PET-OMat-S (machine-learned potential) predicts that Ga3 Hf2 in Cmcm (remark: without LO-TO splitting) has a highest zone-center phonon frequency of 296 cm-1.

SevenNet-l3i5 (machine-learned potential) predicts that K1 Se2 Tm1 in R$\bar{3}$m (remark: without LO-TO splitting) has a highest zone-center phonon frequency of 170 cm-1.

DFT-PBEsol predicts that NaCl-type HfC (remark: without LO-TO splitting) has a highest zone-center phonon frequency of 456 cm-1.

SevenNet-l3i5 (machine-learned potential) predicts that CuTa2O6 in P-421m (remark: without LO-TO splitting) has a highest zone-center phonon frequency of 866 cm-1.

DFT (LDA) gives alpha-Mg (remark: without LO-TO splitting) a highest zone-center phonon frequency of 256 cm-1. When it is measured, the highest zone-centre phonon is 7.23 THz, or 241 cm⁻¹ (hcp, 290 K, Γ3+ mode, from force-constant fit to measured phonon data).

DFT-PBEsol predicts that Co4 Ir2 Mo1 Ta1 in Amm2 (remark: without LO-TO splitting) has a highest zone-center phonon frequency of 283 cm-1.

PET-OMat-S (machine-learned potential) gives Co1 Ge4 Pd1 Ru2 in Pm (remark: without LO-TO splitting) a highest zone-center phonon frequency of 277 cm-1.

PET-OMat-S (machine-learned potential) gives Co5 Ga3 in Cmmm (remark: without LO-TO splitting) a highest zone-center phonon frequency of 280 cm-1.

MACE-MPA-0 (machine-learned potential) gives Se1 Sn1 Te3 Zn3 in R3m (remark: without LO-TO splitting) a highest zone-center phonon frequency of 138 cm-1.

PET-OMat-S (machine-learned potential) gives Al1 Na1 Se4 Zn2 in I$\bar{4}$2m (remark: without LO-TO splitting) a highest zone-center phonon frequency of 345 cm-1.

PET-OMAD-S+D3(BJ) (machine-learned potential) gives CH$_3$F$_2$NOS in P$\bar{1}$ (at 0.5 GPa) (remark: without LO-TO splitting) a highest zone-center phonon frequency of 3059 cm-1.

DFT-HSE06 gives As1 In4 N2 Sb1 in Pmm2 (remark: without LO-TO splitting) a highest zone-center phonon frequency of 445 cm-1.

DFT-PBEsol predicts that Li3SbO4 in I4/mmm (remark: without LO-TO splitting) has a highest zone-center phonon frequency of 690 cm-1.

DFT-PBEsol predicts that Fe2 Mn1 Ti3 in P4/mmm (remark: without LO-TO splitting) has a highest zone-center phonon frequency of 370 cm-1.

SevenNet-0 (machine-learned potential) predicts that Cd3 S2 Te2 Zn1 in P3m1 (remark: without LO-TO splitting) has a highest zone-center phonon frequency of 256 cm-1.

SevenNet-l3i5 (machine-learned potential) predicts that P5 Sn4 in C2/m (remark: doubtful: it relaxed to a cell whose proportions differ from the given one's by over 8%; without LO-TO splitting) has a highest zone-center phonon frequency of 289 cm-1.

PET-OMat-S (machine-learned potential) predicts that CrNi5 in Cmmm (remark: without LO-TO splitting) has a highest zone-center phonon frequency of 286 cm-1.

SevenNet-0 (machine-learned potential) predicts that Ag2UO4 in I4/mmm (remark: without LO-TO splitting) has a highest zone-center phonon frequency of 687 cm-1.

MACE-MPA-0 (machine-learned potential) predicts that Cd1 Hg1 S1 Se1 in P3m1 (-2.4% isotropic strain within the (0001) plane) (remark: without LO-TO splitting) has a highest zone-center phonon frequency of 235 cm-1.

PET-MAD-S 1.6 (machine-learned potential) predicts that Ag2 Be1 Se4 Sn1 in I$\bar{4}$2m (remark: without LO-TO splitting) has a highest zone-center phonon frequency of 502 cm-1.

MACE-MPA-0+D3(BJ) (machine-learned potential) gives zinc-blende HgSe in F-43m (on the lattice of CdSe) (remark: without LO-TO splitting) a highest zone-center phonon frequency of 124 cm-1. When unstrained HgSe (F-43m) is measured, the highest zone-centre phonon is 133 cm⁻¹ (90 K, Raman scattering).

SevenNet-l3i5 (machine-learned potential) predicts that Co4 Cu1 Ti1 in F$\bar{4}$3m (remark: without LO-TO splitting) has a highest zone-center phonon frequency of 401 cm-1.

PET-OMat-S (machine-learned potential) gives Bi1 Fe1 Nb1 O6 Sr1 in R3 (remark: without LO-TO splitting) a highest zone-center phonon frequency of 718 cm-1.

HSE12 gives Cd1 Cl1 S2 Sb1 in C2/m (remark: without LO-TO splitting) a highest zone-center phonon frequency of 348 cm-1.